Ga3Al2P2N3 (R3m)
functional: r2SCAN meta-GGA
calculated energy band gap: 0.00 eV

MgPSe2Br (C2/m, monoclinic)
functional: r2SCAN meta-GGA
minimum optical phonon frequency ω_min at the Γ point (imaginary modes negative): 41.47 1/cm
average lattice thermal conductivity at 300 K: 1.547 W/mK
directionally averaged lattice thermal conductivity at 300 K without isotope scattering: 1.558 W/mK

PdAu2Sn4 (R-3m, rhombohedral), +1% uniaxial strain along [0001]
functional: PET-MAD-S 1.6 (machine-learned potential)
minimum optical phonon frequency ω_min at the Γ point (imaginary modes negative): 28.19 1/cm

CsRb2InCl4 (P2/m, monoclinic)
functional: vdW-DF-cx
remark: doubtful
orientationally averaged effective hole mass (harmonic average): 2.202 m_0

SnHfSi2O7 (C2, monoclinic)
functional: SevenNet-0 (machine-learned potential)
minimum optical phonon frequency ω_min at the Γ point (imaginary modes negative): 38.13 1/cm

Au2ZnSnTe4 (I-4, tetragonal)
functional: optPBE-vdW
V/N: 33.1 Å³ per atom

MgBe5S2Te4 (P3m1, trigonal), +1.5% uniaxial strain along [0001]
functional: HSE06 hybrid DFT
calculated lowest direct band-gap energy E_dir: 1.690 eV
E_strain: 1.947 meV/atom
uniaxial stress σ (positive in tension): 1.964 GPa

D022 TaAl3, +2.25% shear strain between [100] and [001]
functional: DFT-LDA
minimum optical phonon frequency ω_min at the Γ point (imaginary modes negative): 162.3 1/cm

V5Ag (Cmmm, orthorhombic)
functional: HSE06 hybrid DFT
density of states N(E) averaged over approximately EF ± 0.2 eV: 0.538 states/eV per atom

C49-TiSi2, -2% biaxial strain in the (100) plane
functional: HSE06 hybrid DFT
remark: without LO-TO splitting
highest-frequency Γ mode without LO–TO splitting: 493 1/cm

Cu2HgBrCl2I (P1, triclinic)
functional: r2SCAN meta-GGA
average electron effective mass: 0.27 m_0

SrCu2Cd (R-3m, rhombohedral)
functional: GGA-PBEsol
minimum optical phonon frequency ω_min at the Γ point (imaginary modes negative): 67.78 1/cm
ρph(300 K) in the ab plane: 7.573 μΩ cm
phonon-limited electrical resistivity ρc at 300 K: 25.73 μΩ cm
λ: 0.319
electron mean free path (EMFP) at 300 K: 12.71 nm

InGa5ScP7 (R3m)
functional: GGA-PBEsol
average electron effective mass: 0.89 m_0

BaAgZnGa2 (I-4m2)
functional: DFT-LDA
density of states N(E) averaged over approximately EF ± 0.2 eV: 0.577 states/eV per atom

Ti2Ru3P2 (R3m)
functional: HSE06 hybrid DFT
minimum optical phonon frequency ω_min at the Γ point (imaginary modes negative): 156.6 1/cm

SrAl2Te4 (I422), -1.5% biaxial strain in the (001) plane
functional: r2SCAN meta-GGA
E_strain: 2.494 meV/atom
average of the two in-plane principal stresses (tension taken as positive): -0.813 GPa

Pt2Se3Te (P3m1, trigonal), -2% uniaxial strain along [1-100]
functional: r²SCAN+D3(BJ)
lattice constant a: 3.768 angstrom
cell length c: 10.47 angstrom
ρ: 9.617 g/cm³
average nearest-neighbour interatomic distance: 2.543 angstrom
shortest Se nearest-neighbour distance: 2.517 angstrom
maximum distance from Se to its first-shell neighbors: 2.558 angstrom

Fr2NaGaF6 (Fm-3m, cubic)
functional: optB88-vdW
V/N: 17.2 Å³ per atom

HfZrSi (P4/nmm, tetragonal), on the lattice of HfTiSi
functional: N12
density of states N(E) averaged over approximately EF ± 0.2 eV: 0.477 states/eV per atom

L10 NbIr
functional: GGA-PBEsol
V/N: 15.6 Å³ per atom
observed: volume = 15.65 Å³/atom (diffraction)

Ir2AuZn3 (P4/mmm, tetragonal)
functional: r2SCAN meta-GGA
density of states N(E) averaged over approximately EF ± 0.4 eV: 0.331 states/eV per atom

NbW2Mo (Fm-3m)
functional: rev-vdW-DF2
remark: without LO-TO splitting
highest-frequency Γ mode without LO–TO splitting: 247 1/cm

CrFePd8Au2 (Fmmm, orthorhombic)
functional: r2SCAN meta-GGA
remark: not the ground state
ρ: 12.36 g/cm³
average nearest-neighbour interatomic distance: 2.705 angstrom
lattice constant a: 5.664 angstrom
b-axis lattice constant: 7.658 angstrom
cell length c: 16.77 angstrom
mean bond length at the Fe site for 12-fold coordination: 2.739 angstrom

Rh2CuAl4 (P4/mmm)
functional: PBEsol+SOC
remark: doubtful
density of states N(E) averaged over approximately EF ± 0.2 eV: 0.393 states/eV per atom